Computed values

Within vdW-DF-cx, 4H-germanium is found to have an arithmetic mean of the Voigt and Reuss shear moduli of 40.34 GPa, a VRH Young's modulus of 99.85 GPa, an elastic stiffness coefficient c11 of 119.9 GPa, an elastic stiffness coefficient c12 of 38.46 GPa, an elastic stiffness coefficient c13 of 27.38 GPa and an elastic stiffness coefficient c33 of 145.0 GPa. Experiment gives Ge (Fd-3m) a shear modulus of 52 GPa (300 K, sqrt(C44(C11-C12)/2) from single-crystal constants) and a Young's modulus of 132 GPa. BaAu5 [P6/mmm] was studied in DFT (PBE), where its cell volume per atom equals 22.8 Å^3/atom. As measured, it has a volume of 21.23 Å³/atom (diffraction). Within DFT (r2SCAN), Hf3Ti3C4 [P3m1] (at 4 GPa) is found to have a cell length a of 3.163 angstrom, a c-axis lattice parameter of 15.59 angstrom, a density ρ of 8.941 g/cm^3, an average distance from each atom to its closest neighbor of 2.151 angstrom, a shortest Hf nearest-neighbour distance of 2.180 angstrom and a maximum first-shell Hf–neighbour separation r_max of 2.312 angstrom. Within DFT (PBE), IrNiGe [P63/mmc] is found to have a formation energy per atom of -0.07 eV atom⁻¹. bismuth selenide bromide [Pnma] was studied in PBE+D3(BJ), where its cell length a equals 8.215 angstrom, its lattice constant b equals 4.108 angstrom, its c-axis lattice parameter equals 10.38 angstrom, its density ρ equals 6.973 g/cm^3 and its average distance from each atom to its closest neighbor equals 2.863 angstrom. Measurements on it find a = 8.214, b = 4.108, c = 10.477 Å (powder XRD, on the paper's own axes) and a density of 6.94 g/cm³ (298 K, X-ray). InAg3O2 [Cmme] was studied in LDA+U, where its calculated band gap Eg equals 0.00 eV. Within DFT (PBEsol), an isolated sheet of boron nitride is found to have an ionisation energy of 5.90 eV. Ta2Sb [P6_3/mmc] was studied in SCAN, where its cell volume per atom equals 18.6 Å^3/atom.